Computed values

When Al$_3$NiHf$_2$ in R$\bar{3}$m is calculated with DFT (LDA), the repulsion by spin fluctuations μₛ is 0.21. We ran r2SCAN+rVV10 on ilmenite-type ZnGeO3 in R-3 and found that its lattice thermal conductivity along a at 300 K by the Boltzmann equation in r2SCAN is 11.66 W/(m K), its lattice thermal conductivity along b at 300 K by the Boltzmann equation in r2SCAN is 11.66 W/(m K), its lattice thermal conductivity along c at 300 K by the Boltzmann equation in r2SCAN is 8.16 W/(m K), its free path beyond which half of the heat is carried at 300 K by the Boltzmann equation in r2SCAN is 53.3 nm, its mean lattice thermal conductivity with one isotope of each element at 300 K by the Boltzmann equation in r2SCAN is 10.70 W/(m K) and its share of the heat-carrying phonons' scattering that is by four-phonon collisions at 300 K by the Boltzmann equation in r2SCAN is 9.5 %. We ran DFT-r2SCAN on Ti$_6$N$_5$ in C2/m and found that its shear modulus is 161 GPa and its Young's modulus is 397 GPa. We ran DFT-r2SCAN on ScCa$_2$O$_3$ in P$\bar{3}$m1 and found that its least plasma energy over polarisations is 1.60 eV, its ratio of the second-greatest to the greatest of the three principal plasma energies is 1, its share of sunlight that a flat surface absorbs is 42 %, its plasmonic quality −ε1/ε2 at 1550 nm is 3.01, its reflectance at 1550 nm is 77 % and its contrast of the reflectance between polarisations at 1550 nm is 51 points. We ran DFT-r2SCAN on Sc$_4$Se$_3$S$_2$ in C2/m and found that its shear modulus is 45 GPa and its Young's modulus is 110 GPa. We ran DFT-r2SCAN on Mn$_3$LuB$_2$ in P6/mmm and found that its density is 8.37 g/cm³, its energy above competing phases is 48 meV/atom, its cohesive energy is 4.73 eV/atom and its states at Fermi level is 0.50 per eV per atom. We ran mBJ on inverse spinel Fe$_2$NiO$_4$ in Imma and found that its computed band gap in mBJ is 1.83 eV. When CdHg$_3$Te$_4$ in P$\bar{4}$3m is calculated with Boltzmann equation in r2SCAN+rVV10, the share of the lattice thermal conductivity that is tunnelling between modes at 300 K by the Boltzmann equation in r2SCAN is 15.00 % and the mean width of the phonons, as a share of their frequency, at 300 K by the Boltzmann equation in r2SCAN is 6.40 %. When CCl$_2$F$_2$ in Fdd2 is calculated with r2SCAN+D4, the shear modulus is 3 GPa and the Young's modulus is 7 GPa. When monoclinic Cu$_2$GeS$_3$ is calculated with DFT-HSE06, the computed band gap is 1.20 eV. In experiments on it, the band gap is 1.59 eV (exciton photoluminescence). We ran G₀W₀@r2SCAN on CrCsN$_2$ in Fd$\bar{3}$m and found that its lifetime of electrons at 2 eV by G0W0 is 2.72 fs, its inelastic mean free path of electrons at 2 eV by G0W0 is 0.8 nm, its inelastic mean free path of electrons at 5 eV by G0W0 is 0.8 nm, its lifetime of holes at 2 eV by G0W0 is 5.7 fs and its inelastic mean free path of holes at 2 eV by G0W0 is 2.2 nm. We ran a learned potential, harmonic, on a structure that the potential relaxed and DFT didn't on Mg2HgTe3 in Cc and found that its lowest optical phonon at Γ (negative if imaginary) by a learned potential is 25 cm⁻¹, its highest phonon at Γ without the LO shift by a learned potential is 274 cm⁻¹, its lowest phonon among the waves that double the cell (negative if imaginary) by a learned potential is 22 cm⁻¹, its most imaginary phonon (negative, or 0 if there is none) by a learned potential is 0 cm⁻¹, its top of the phonon spectrum by a learned potential is 284 cm⁻¹ and its mean phonon frequency by a learned potential is 138 cm⁻¹. When SnNi$_2$Y$_2$ in Immm is calculated with DFT-r2SCAN, the root-mean-square Fermi velocity is 3.88 10⁵ m/s. We ran DFT-HSE06 on Ti$_3$Ca$_2$O$_8$ in C2/m and found that its computed band gap is 4.48 eV. When InGa3Te4 in P63mc (temperature: 600, bands: hse06, doping: 19) is calculated with Boltzmann transport at a constant relaxation time (r2SCAN's bands fitted to HSE06's, with spin-orbit coupling), the Seebeck coefficient with 10¹⁹ holes per cm³ at 600 K from the bands alone is 265 μV/K, the conductivity mass with 10¹⁹ holes per cm³ at 600 K is 0.30 mₑ, the complexity factor with 10¹⁹ holes per cm³ at 600 K is 1.4, the peak power factor with holes at 600 K for 10 fs is 8.6 μW/(cm K²), the peak power factor with holes at 600 K for 10 fs along the best axis is 17.6 μW/(cm K²) and the ratio of the best axis's peak power factor with holes at 600 K to the worst axis's at that doping is 4.3. When γ-Zn$_3$P$_2$O$_8$ is calculated with DFT-r2SCAN, the formation energy is -2.13 eV per atom. Experiment gives Zn3P2O8 (phase not stated) a formation enthalpy of -2892 kJ/mol (298 K). When TiPbO$_4$ in I4$_1$md is calculated with DFT-r2SCAN, the net magnetic moment is 0.00 μB per atom. We ran r2SCANh on Ti$_4$Sr$_3$RaO$_{12}$ in I4mm (remark: without LO-TO splitting) and found that its highest zone-center phonon frequency is 800 cm⁻¹. We ran r2SCAN+rVV10 on InNbS2 in P-6m2 and found that its formation energy is -1.04 eV per atom. We ran r2SCAN+U on SrCr2O6 in C2/m (remark: the magnetic order is undecided) and found that its largest atomic moment is 1.02 μB, its magnetisation is 0.20 T and its lead of parallel spins over the best other order is 1 meV per magnetic atom. When Zn2SnS4 in I-4 (temperature: 300) is calculated with Boltzmann equation in PET-MAD, on a structure that the potential relaxed and DFT didn't, the share of the lattice thermal conductivity that is tunnelling between modes at 300 K by the Boltzmann equation in a learned potential is 0.68 %, the share of the heat-carrying phonons' scattering that is by four-phonon collisions at 300 K by the Boltzmann equation in a learned potential is 7.7 %, the free path beyond which half of the heat is carried at 300 K by the Boltzmann equation in a learned potential is 131.5 nm, the lattice thermal conductivity along a at 300 K by the Boltzmann equation in a learned potential is 9.50 W/(m K), the lattice thermal conductivity along b at 300 K by the Boltzmann equation in a learned potential is 9.50 W/(m K) and the lattice thermal conductivity along c at 300 K by the Boltzmann equation in a learned potential is 9.85 W/(m K). We ran r2SCANh on Na$_2$NbO$_6$As in C2/c and found that its volume is 13.5 Å³ per atom. When Nb$_2$ScC$_3$ in P$\bar{3}$m1 is calculated with DFT-r2SCAN, the width of the hyperbolic range of photon energy is 0.00 eV, the chroma C* is 4, the lightness L* is 68, the redness a* is 0.00, the yellowness b* is -4 and the least plasma energy over polarisations is 4.50 eV. When PtTeIBr in P2$_1$/m is calculated with rev-vdW-DF2, the volume is 27.7 Å³ per atom. When RbBrO$_3$ in R3m is calculated with DFT-HSE06, the computed least direct gap is 5.40 eV. We ran DFT-r2SCAN on CdSrF$_4$(123) surface in I4$_1$/a and found that its surface energy is 0.51 J/m². We ran HSE06, with r2SCAN's spin-orbit correction on Mg$_2$Te$_3$O$_8$ in C2/c and found that its computed band gap in the photodiode is 4.90 eV. We ran r2SCAN+rVV10 on InHgCuTe$_3$(20$\bar{1}$) surface in Cm and found that its surface energy is 0.42 J/m². We ran r2SCAN+rVV10 on orthorhombic perovskite SnSrO$_3$ in Pnma and found that its formation energy is -2.57 eV per atom. We ran DFT-r2SCAN on D022 Al$_3$Nb and found that its formation energy is -0.48 eV per atom. We ran r2SCAN+U+rVV10 on ilmenite-type TiZnO$_3$ in R$\bar{3}$ and found that its net magnetic moment is 0.00 μB per atom. We ran DFT-r2SCAN on the (311) surface of PbPo in Fm-3m and found that its surface energy is 0.28 J/m².